TiReS3Se, sheet
functional: r2SCAN meta-GGA
calculated band gap: 0.00 eV

monoclinic Au2AsPO8 in C2, No. 5
functional: DFT (PBE)
mean electron effective mass: 3.12 electron masses

rhombohedral MoHfLi2O6 in R3, No. 146
functional: CHGNet 0.3.0 (machine-learned potential)
elastic constant C11: 146.3 GPa
elastic constant C12: 84.13 GPa
elastic constant C13: 18.75 GPa
elastic constant C33: 70.34 GPa
elastic constant C44: 0.23 GPa

tetragonal V4HoSi8 in I4/mmm, No. 139
functional: DFT (PBE)
lattice constant a: 8.557 Å
lattice constant c: 5.068 Å

rhombohedral CuLaNCl in R3m, No. 160, at 1.5 GPa
functional: DFT (PBE)
lowest optical phonon at the zone centre (negative if imaginary): 94.55 cm⁻¹
mean electronic relative permittivity: 5.340

trigonal Ge2Al2S5 in P-3m1, No. 164
functional: DFT-LDA
volume: 18.3 Å³ per atom

WRu3O8 in P2/m
functional: r²SCAN+rVV10
remark: doubtful: it includes the strain energy of another functional's geometry
formation energy: -1.50 eV per atom

rhombohedral Li5AuCl6 in R3, No. 146, ε_[0001] = +1.2%, uniaxial
functional: PET-OMat-S (machine-learned potential)
volume: 22.0 Å³ per atom

tetragonal AgCsO in I4/mmm, No. 139, initial space group I-4m2
functional: DFT (PBE)
energy relative to the I4/mmm structure: 0.00 meV/atom

C, sheet, uniaxial strain εyy = +2.4%, y in-plane and ⊥ shortest lattice vector
functional: DFT (PBE)
energy relative to the unstrained cell: 14.27 meV/atom
uniaxial stress, positive in tension: 7.817 N/m

wurtzite GaAs in P63mc
functional: revPBE
remark: without LO-TO splitting
highest zone-center phonon frequency: 251 cm⁻¹
measured: GaAs (P63mc): highest zone-centre phonon 267 cm⁻¹ (nanostructure, Raman scattering at room temperature)

Mg2GeSiN4 in Pc
functional: PET-OMat-S (machine-learned potential)
formation energy: -0.93 eV per atom

rhombohedral Al4GaAs5 in R3m, No. 160, ε_[0001] = +2.4%, uniaxial
functional: DFT (PBEsol)
lattice constant a: 3.997 Å
lattice constant c: 50.33 Å
density: 3.951 g/cm³
mean distance to the nearest neighbour: 2.464 Å
shortest distance from As to its first shell of neighbours: 2.462 Å
longest distance from As to its first shell of neighbours: 2.495 Å

Mg3Pd3As4 in P-43m, +1.6% uniaxial strain along [111]
functional: DFT (PBEsol)
density of states within about 0.2 eV of the Fermi level: 0.536 states/eV per atom
energy relative to the unstrained cell: 0.954 meV/atom
uniaxial stress, positive in tension: 0.910 GPa

Ba2GaTaO6 in P4/mmm
functional: DFT (PBE)
shear modulus (Hill average): 92.63 GPa
Young's modulus (Hill average): 228.8 GPa
elastic constant C11: 296.6 GPa
elastic constant C12: 95.00 GPa
elastic constant C13: 89.66 GPa

Sn3Ge5 in P3m1, -1% biaxial strain in the (0001) plane
functional: PET-OMat-S (machine-learned potential)
energy relative to the unstrained cell: 2.134 meV/atom
mean in-plane stress, positive in tension: -1.196 GPa

cubic Cr4MgO8 in F-43m, No. 216, FM spin arrangement
functional: DFT (PBE)
density of states within about 0.4 eV of the Fermi level: 0.509 states/eV per atom
spin polarisation near the Fermi level: 99.93 %
largest spin moment on one atom: 2.086 μB

orthorhombic Zn3Mg2O5 in Imm2, No. 44
functional: DFT (PBEsol)
longest distance from O to its first shell of neighbours: 1.984 Å

Sr2RuNbO6 in I4/m, -0.75% biaxial strain in the (001) plane
functional: HSE06 hybrid DFT
largest spin moment on one atom: 0.614 μB

GaAl2N3 in P3m1, +3% biaxial strain in the (0001) plane
functional: DFT (PBE)
volume: 11.6 Å³ per atom

tetragonal V2LaLiO7 in I-4m2, No. 119, +3% [110] uniaxial strain, lateral dimensions fixed
functional: DFT (PBEsol)
remark: doubtful: the gap is so narrow that the bands may be inverted
hole mass (harmonic mean over directions): 1.448 m_e

rhombohedral MgCdSSe in R3m, No. 160
functional: DFT (PBEsol)
remark: without LO-TO splitting
highest zone-center phonon frequency: 309 cm⁻¹

cubic MoAgO3 in Pm-3m, No. 221
functional: r2SCAN meta-GGA
remark: doubtful
density of states within about 0.2 eV of the Fermi level: 0.235 states/eV per atom

ZrTi2N3 in I4/mmm
functional: PET-OMat-S (machine-learned potential)
formation energy: -1.74 eV per atom

rhombohedral MoW in R-3m, No. 166, at 6 GPa
functional: WC
density of states within about 0.2 eV of the Fermi level: 0.754 states/eV per atom
mean Fermi velocity: 6.924 10⁵ m/s

1T-TiSe2, at 3 GPa
functional: r²SCAN+rVV10
volume: 20.6 Å³ per atom
measured: TiSe2 (P-3m1) at ambient pressure: volume 21.60 Å³/atom (diffraction)

PbB2SiO6 in R-3
functional: MACE-MPA-0 (machine-learned potential)
bulk modulus: 143 GPa

orthorhombic Ta2O5 in Cmmm, No. 65, +1.6% [100] uniaxial strain, lateral dimensions fixed
functional: r2SCAN meta-GGA
hole mass (harmonic mean over directions): 2.159 m_e
energy relative to the unstrained cell: 3.956 meV/atom
uniaxial stress, positive in tension: 6.002 GPa

NbWTe4 in Pmn21, -1.2% biaxial strain in the (100) plane
functional: PBE+D3(BJ)
lattice constant a: 3.526 Å
lattice constant b: 6.387 Å
lattice constant c: 13.01 Å
density: 8.921 g/cm³
mean distance to the nearest neighbour: 2.752 Å
shortest distance from Nb to its first shell of neighbours: 2.750 Å

trigonal Mo4S5Se3 in P3m1, No. 156, biaxially strained by -2.4% in the (0001) plane
functional: optB88-vdW
mean electron effective mass: 0.64 electron masses

orthorhombic Si2P2O in Cmc2_1, No. 36, (001) in-plane biaxial strain of +2%, no out-of-plane cell relaxation
functional: TPSS
hole mass (harmonic mean over directions): 1.016 m_e

Cr2I2ClBr3, sheet, +1% biaxial strain in its plane
functional: r2SCAN meta-GGA
remark: doubtful
electron affinity: 5.08 eV